Simulation summary

Pd3Ni3Ta2 (P4mm), (001) surface, spin-restricted / DFT-r2SCAN / surface energy 2.16 J/m2
In2SrSe4 (Pnma) / r2SCAN+rVV10 / density 5.88 g/cm³ / energy above competing phases 22 meV/atom / cohesive energy 3.76 eV/atom
Ti4CuAu3 (Pmm2) / DFT (LDA) / bulk modulus 170 GPa
Zn3Cu2Ir2 (Ibam), (110) surface / DFT-r2SCAN / surface energy 1.01 J/m2
Cu2SiSe3 (Imm2), interstitial H / the study of a defect (r2SCAN, against HSE06's band edges) / defect's formation energy in mid-gap, under the growth that favours it 1.59 eV
K2PtO4 (I4/mmm) / DFT-r2SCAN / magnetic moment 0.00 μB/atom
germanium diarsenide (GeAs2) (Pbam) / DFT-r2SCAN / formation energy -0.06 eV/atom
IrAlCl6 (C2) / DFT-HSE06 / calculated least direct gap 3.80 eV / calculated band gap with spin-orbit coupling 3.72 eV
Ra2Ta2O7 (Cmcm) / r2SCAN+rVV10 / volume 15.0 Å³/atom
TiZn4MgLi2S8 (P-4) / DFT-r2SCAN / volume 20.4 Å³/atom
ScLaBaO4 (Pnma) / a calculation of effective masses (r2SCAN on HSE06's structure, without spin-orbit coupling) / density-of-states mass of the electrons 0.83 mₑ / density-of-states mass of the holes 4.67 mₑ / mean hole mass 2.55 mₑ / electrons' least distance to the next band, among the states near their edge 0.19 eV / electron mass in the lightest direction 0.61 mₑ / electron mass in the heaviest direction 1.29 mₑ
Re3ON (P-3m1) / DFT-r2SCAN / density 16.50 g/cm³ / energy above competing phases 55 meV/atom / cohesive energy 6.56 eV/atom / states at Fermi level 0.31 per eV per atom
YPr2Na3O6 (C2/c) / r2SCAN+rVV10 / electrons' distance to the next band at their edge 0.00 eV / holes' least distance to the next band, among the states near their edge 0.00 eV / hole mass in the lightest direction 5.77 mₑ / hole mass in the heaviest direction 17.62 mₑ / distance from the holes' edge to the other spin's 0.00 eV / holes' distance to the next band at their edge 0.03 eV
Ta2Hf2Cu3O12 (Pn-3), (100) surface / r2SCAN+U (remark: may be polar) / surface energy 1.46 J/m2
RhGeTe (Pbca) / DFT-HSE06 / calculated band gap 0.66 eV
HfTi2N2 (Immm), (011) surface / DFT-r2SCAN / surface energy 2.32 J/m2
4H-gallium(III) antimonide / DFT-r2SCAN / magnetic moment 0.00 μB/atom
Na3Cu4O8 (P-1) / DFT-r2SCAN / volume 11.8 Å³/atom
Hf8Ge15RuO48 (P1) / DFT-HSE06 / calculated band gap 3.05 eV
CsSbTeSe (R3m) / r2SCAN+rVV10 / volume 35.4 Å³/atom
Ta4LiKTe3 (Cmcm) / DFT-r2SCAN / shear modulus 21 GPa / Young's modulus 53 GPa
NiMg2F6 (P4_2/mnm) / DFT-HSE06 / calculated least direct gap 6.65 eV
Pd6Ac2Si (R-3m) / RPBE (remark: relaxed again into space group Fm-3m) / adsorption energy of O by RPBE 0.31 eV / adsorption energy of CO by RPBE -0.83 eV / adsorption energy of O less that of CO by RPBE 1.13 eV
ZrPdTe2 (R-3m) / DFT-r2SCAN / volume 24.7 Å³/atom
B2 tin monotelluride / r2SCAN+rVV10 / bulk modulus 45 GPa [experimental value: SnTe (Fm-3m): bulk modulus = 37.8 GPa (isotropic average of measured elastic constants)]
gruzdevite (Hg3Cu6Sb4S12), (01-12) surface / DFT-r2SCAN (remark: may be polar) / surface energy 0.37 J/m2
La5NSe4 (I4/m), (001) surface / DFT-r2SCAN (remark: on (001), N next to La, H to La and N) / barrier to splitting adsorbed NH3 in r2SCAN 0.37 eV / transition-state energy for splitting NH3 in r2SCAN -0.37 eV
Ru4Sm3Ge13 (Pm-3n), (211) surface / DFT-r2SCAN / surface energy 1.25 J/m2
Ru7Tb4Si6 (Im-3m) / DFT-r2SCAN / bulk modulus 156 GPa
Zn2TeSe (I-42d) / r2SCAN+rVV10 / calculated band gap 1.77 eV [experimental value: ZnSe0.5Te0.5 (alloy, F-43m): band gap = 2.3 eV]
AuCu3S2 (R-3m) / DFT-HSE06 / magnetic moment 0.00 μB/atom
Ba2InSbO6 (Fm-3m) / DFT-r2SCAN / formation energy -2.41 eV/atom